DFT results

phonons at Γ and the response to a field (r2SCAN+U) predicts that Al$_2$MoO$_6$ (P4$_2$/mnm) has a static permittivity entered in the AMSET transport calculation of 23.7 and an effective PO phonon energy ħω_PO of 90 meV.

r2SCAN meta-GGA gives Hf$_3$C$_2$N (P$\bar{3}$m1) a formation enthalpy of -1.44 eV per atom.

r2SCAN+rVV10 predicts that orthorhombic CaZrO$_3$ has a formation enthalpy of -3.65 eV per atom. Measurements on it find a formation enthalpy of -1767 kJ/mol (298 K, Kubaschewski's thermochemical tables).

r2SCAN meta-GGA gives a (1 0 3)-oriented surface of Dy$_2$ZrS$_5$ (Pnma) a γ$_{surf}$ of 0.72 J m-2.